According to PET-OMat-S (machine-learned potential), MgNiFe4O8 in R3m (at 6 GPa) has a mean atomic volume of 11 A^3/atom.
According to rev-vdW-DF2, ZnSnO2 in P4mm, No. 99 has an elastic stiffness c11 of 92.05 GPa, an elastic stiffness c12 of 84.84 GPa, an elastic stiffness c13 of 7.89 GPa, an elastic stiffness c33 of 17.26 GPa and an elastic stiffness c44 of -4.75 GPa.
According to PET-OMat-S (machine-learned potential), Ti2NbN3 in Immm, No. 71 (-1.5% uniaxial strain along [100]) has an E(ε) − E(0) of 2.371 meV/atom and a σ (uniaxial, tension positive) of -5.027 GPa.
According to SevenNet-0 (machine-learned potential), MgZnSiO4 in Imma, No. 74 (remark: without LO-TO splitting) has a maximum zone-center phonon frequency (no LO-TO splitting) of 803 1/cm.
At the LDA level, B2 CoAl in Pm-3m (+1% biaxial strain in the (001) plane) shows a density of electronic states g(E) within roughly 0.2 eV on either side of the Fermi level of 0.415 states/eV per atom, a mean Fermi velocity ⟨v_F⟩ of 3.290 10⁵ m/s, an E(ε) − E(0) of 2.572 meV/atom and a mean in-plane stress σ_∥ (positive = tensile) of 3.653 GPa.
According to rev-vdW-DF2, SnPt2Sb2Te6 in R3m, No. 160 (-3% biaxial strain in the (0001) plane, other dimensions held) has a density of electronic states g(E) within roughly 0.4 eV on either side of the Fermi level of 0.467 states/eV per atom, an E(ε) − E(0) of 18.79 meV/atom and a mean in-plane stress σ_∥ (positive = tensile) of -4.005 GPa.
At the r²SCAN level, aluminum nitride shows a B_0 of 212 GPa. As measured, it has a bulk modulus of 208 GPa (wurtzite, powder, high-pressure XRD).
At the PBEsol level, AgCuAl2 in P3m1, No. 156 (remark: doubtful) shows a Drude plasma energy ħω_p along the c axis of 6.590 eV.
At the PET-OMat-S (machine-learned potential) level, MgZnSiGeO6 in R3, No. 146 (+1% uniaxial strain along [0001]) shows an E(ε) − E(0) of 0.782 meV/atom and a σ (uniaxial, tension positive) of 2.553 GPa.
According to PET-MAD-S 1.6 (machine-learned potential), yttrium orthoaluminate in R-3c, No. 167 (+1.5% biaxial strain in the (0001) plane, other dimensions held) (remark: without LO-TO splitting) has a maximum zone-center phonon frequency (no LO-TO splitting) of 741 1/cm.
According to CHGNet 0.3.0 (machine-learned potential), cubic Laves phase YRh2 (-2.25% biaxial strain in the (001) plane) has an E(ε) − E(0) of 9.186 meV/atom and a mean in-plane stress σ_∥ (positive = tensile) of -3.777 GPa.
At the PBE level, TaCu in P-6m2, No. 187 shows a wavenumber of the lowest-lying optical phonon at the Brillouin zone centre (negative if imaginary) of 107.6 1/cm.
According to PBEsol, PbSiGe2 in P-4m2, No. 115 (on the lattice of SnSiGe2) has an elastic stiffness c33 of 95.18 GPa, an elastic stiffness c44 of 32.95 GPa, a ν_VRH of 0.319, a speed of sound (longitudinal, polycrystalline) of 4.101 km/s, a polycrystalline transverse sound velocity of 2.116 km/s and a θ_D^el of 242.4 K.
According to MACE-MPA-0+D3(BJ) (machine-learned potential), Bi2Sb2SeTe5 in R3m, No. 160 (-0.75% biaxial strain in the (0001) plane) has a mean atomic volume of 32 A^3/atom.
At the LDA level, Cr2ZrCN2 in I4mm, No. 107 shows a magnetization M of 0.7 Bohr magnetons per atom.
According to PET-OMAD-S (machine-learned potential), TaVN2 in P3m1, No. 156 (remark: without LO-TO splitting) has a maximum zone-center phonon frequency (no LO-TO splitting) of 607 1/cm.
According to LDA, CdI2-type tin(IV) selenide (remark: without LO-TO splitting) has a maximum zone-center phonon frequency (no LO-TO splitting) of 242 1/cm.
According to PBE+D3(BJ), InGaS2 in P-6m2, No. 187 (at 1 GPa) (remark: doubtful) has a static ε_r of 10.
At the rSCAN level, Mn2SeTe in P2/m (+3% uniaxial strain along [001], other dimensions held) shows a magnetization M of 0.0 Bohr magnetons per atom.
According to PET-OMAD-S (machine-learned potential), In2AlAs2Sb in Imm2, No. 44 has a mean atomic volume of 28 A^3/atom.
At the PBE level, YInAlN3 in P21, No. 4 shows a formation energy from the elements of -1.0 eV atom⁻¹.
According to PBEsol, SnGe3Te4 in Cm, No. 8 has a shortest Ge nearest-neighbour distance of 2.830 Å and a longest center-to-vertex distance in the Ge coordination polyhedron of 3.140 Å.
At the PBEsol level, TaVS5 in I4mm, No. 107 (at 4.5 GPa) shows an a of 6.252 Å, a unit cell dimension c of 10.12 Å, a theoretical density of 3.292 g/cm³, an average nearest-neighbour interatomic distance of 2.159 Å, a shortest V nearest-neighbour distance of 2.087 Å and a longest center-to-vertex distance in the V coordination polyhedron of 2.187 Å.
According to MACE-MPA-0 (machine-learned potential), Mo4FeCoB4 in P4/m, No. 83 (+2% biaxial strain in the (110) plane) has a mean atomic volume of 11 A^3/atom.